First-principles data

K3NbO2S2(110) slab (space group Fmm2), 6.9 Å thin film by HSE06 => theoretical band-gap energy 3.9 eV
Y8Ag2Ga, (100)-cut slab, thickness t ≈ 8 Å (ordered-cell indices), Cd substitution at the outermost Ag sites by mBEEF => theoretical band-gap energy 0.0 eV
Mg2RhNiSb2(010) slab (space group Ibam), 6.2 Å thin film by HSE06 => theoretical band-gap energy 0.0 eV
Fe4ZnGa(100) slab (space group C2/m), 14.0 Å thin film by WC => theoretical band-gap energy 0.0 eV
ordered Mg0.25Zn0.75O(001) slab (space group C2/m), 11.1 Å thin film by HSEsol => theoretical band-gap energy 3.2 eV; vs experimental value: Mg0.25Zn0.75O (alloy, P63mc): band gap 3.83 eV (film, optical absorption)
SrMgPtGa2(100) slab (space group Imm2), 6.5 Å thin film by r2SCAN => theoretical band-gap energy 0.0 eV
Zn2SiSe4 (space group I-42d) by sX-LDA => theoretical band-gap energy 2.0 eV
Hf2Zr3Se7Te3 (space group Cm), sheet, 1 layer by rVV10 => theoretical band-gap energy 0.0 eV
TlSe-type In0.5Ga0.5Te(100) slab, 12.4 Å thin film by TM => theoretical band-gap energy 0.3 eV
MoReS3Se (space group Cm), freestanding sheet, thickness of 2 layers by HSE06+D3(BJ) => theoretical band-gap energy 0.0 eV
Ta3WN4 (space group C2) by PBEsol => theoretical band-gap energy 0.0 eV
NpO2F2 (space group R-3m) by HSE12s => theoretical band-gap energy 4.8 eV